{"formula": "SrMoO4", "sg": "Cmcm", "xc": "r2SCAN", "mean atomic volume [Å³ per atom]": 16.6, "expt.": "SrMoO4 (I41/a): volume 14.55 Å³/atom (diffraction)"}